formula; symmetry; system; theory; remark; result; expt.
Nb2Se3; P21/m; -; DFT-LDA; -; calculated energy gap 0.0 eV; band gap = 0 eV (a metal, no gap)
Mo2ZrN; Cmmm; on the lattice of Hf2ZrN; HISS; -; lowest optical-branch frequency at the BZ center (negative for an imaginary mode) -75.05 cm^-1; -
SbNO; Cc; under biaxial strain of +1% in the (001) plane; r2SCAN meta-GGA; -; "lattice parameter a 7.919 angstrom; unit-cell parameter b 7.919 angstrom; unit cell dimension c 5.295 angstrom; D_calc 4.112 g/cm^3; nearest-neighbor distance averaged over all atoms 1.931 angstrom; shortest Sb–X distance (X in the first shell) 1.926 angstrom"; -
Ag2MgGeSe4; I-4; uniaxial strain ε = +0.8% along [100]; B1WC; -; "calculated lowest direct band-gap energy E_dir 1.513 eV; strain energy 0.126 meV atom⁻¹; uniaxial tensile stress (negative in compression) 0.223 GPa"; -
NiLaO3; R-3c; -; PET-OMat-S (machine-learned potential); -; V/N 12 Å³ per atom; volume = 11.25 Å³/atom (diffraction)
ScRbO2; P63/mmc; -; MS0; -; calculated lowest direct band-gap energy E_dir 1.818 eV; -
D022 Ni3Mo; I4/mmm; -; r2SCAN meta-GGA; -; "near-Fermi-level density of states (DOS, window half-width ≈ 0.2 eV) 0.714 states/eV per atom; average Fermi velocity 3.229 10⁵ m/s; ħω_p (directional average) 4.546 eV; in-plane Drude plasma frequency 5.276 eV; directionally averaged resistivity–mean free path product 8.741 10⁻¹⁶ Ω m²; resistivity–mean free path product in the basal plane 6.549 10⁻¹⁶ Ω m²"; -
PbMn3; P4mm; -; DFT (PBEsol); -; "D_calc 10.50 g/cm^3; nearest-neighbor distance averaged over all atoms 2.639 angstrom; lattice parameter a 3.882 angstrom; unit cell dimension c 3.902 angstrom; average distance from the Pb site to its 12 nearest neighbors 2.754 angstrom"; -
AlZn2SrSi; Imm2; -; DFT-LDA; -; near-Fermi-level density of states (DOS, window half-width ≈ 0.2 eV) 0.207 states/eV per atom; -
ZnZrMg; P4/nmm; -; DFT (PBEsol); without LO-TO splitting; top zone-centre optical mode 239 cm^-1; -
AgCsC2; P4/mmm; -; rev-vdW-DF2; -; bulk modulus B 26 GPa; -
SnSi2Ge3; Imm2; -; DFT (PBEsol); -; "polycrystalline transverse sound velocity 3.180 km s⁻¹; Debye temperature Θ_D from the average sound velocity 366.5 K"; -
Rh3Ir; Pm-3m; -; PET-OMat-S (machine-learned potential); -; V/N 14 Å³ per atom; -
Y3O4Br; P4/mmm; -; r2SCAN meta-GGA; -; V/N 17 Å³ per atom; -
L12 Ni3Mn; Pm-3m; -; DFT (PBEsol); doubtful; average Fermi velocity 2.193 10⁵ m/s; -
α-mercury(II) sulfide; -; under biaxial strain of +1.6% in the (11-20) plane; DFT-LDA; -; calculated energy gap 1.1 eV; unstrained HgS (P3121): band gap = 2.1 eV (red form)
Cu3Au-type InPt3; -; under biaxial strain of +1.6% in the (111) plane; DFT (PBEsol); -; lowest optical-branch frequency at the BZ center (negative for an imaginary mode) 93.64 cm^-1; -
Ga2In3P4As; Imm2; -; r2SCAN+rVV10; -; calculated energy gap 1.0 eV; -
V5Pt; Cmmm; -; MACE-MPA-0 (machine-learned potential); -; bulk modulus B 215 GPa; -
ZnSrBaTeO6; F-43m; -; r2SCAN0+SOC; -; V/N 13 Å³ per atom; -
wurtzite CdS; P63mc; -; LC-ωPBE; -; calculated energy gap 7.1 eV; band gap = 2.4 eV (greenockite)
CdCuAgGeS4; I-4; -; r2SCAN meta-GGA; -; "directional harmonic mean hole mass ⟨1/m_h*⟩⁻¹ 0.372 m0; largest normal-mode wavenumber at the simulation cell's Brillouin-zone center 366.4 cm^-1"; -
HgMgTe2; Pmn21; pressure: 2 GPa; r2SCAN meta-GGA; without LO-TO splitting; top zone-centre optical mode 280 cm^-1; -
LaSrAsS; R3m; -; DFT (PBEsol); without LO-TO splitting; top zone-centre optical mode 205 cm^-1; -
Ca2SeTe; P-6m2; -; HSE06 hybrid DFT; -; calculated energy gap 3.1 eV; -
BiSbTe3; P21/m; -; optB88-vdW; -; V/N 38 Å³ per atom; -
Ti2HfS6; P-31m; under biaxial strain of -1% in the (0001) plane; vdW-DF-cx; -; lowest optical-branch frequency at the BZ center (negative for an imaginary mode) 75.67 cm^-1; -
NaGaSe2O8; C2/m; -; DFT (PBEsol); -; V/N 13 Å³ per atom; -
Ca2PdCu; Fm-3m; -; DFT-LDA; -; E_f -0.4 eV atom⁻¹; -
Cu2AgTi; Fm-3m; -; PET-OMAD-S (machine-learned potential); -; bulk modulus B 139 GPa; -
magnesium germanium nitride; P63/mmc; same cell size and shape as FeGeN2; PET-OMat-S (machine-learned potential); -; lowest optical-branch frequency at the BZ center (negative for an imaginary mode) -66.03 cm^-1; -
TaZrSi2; Pmc21; -; DFT (PBEsol); -; E_f -0.7 eV atom⁻¹; -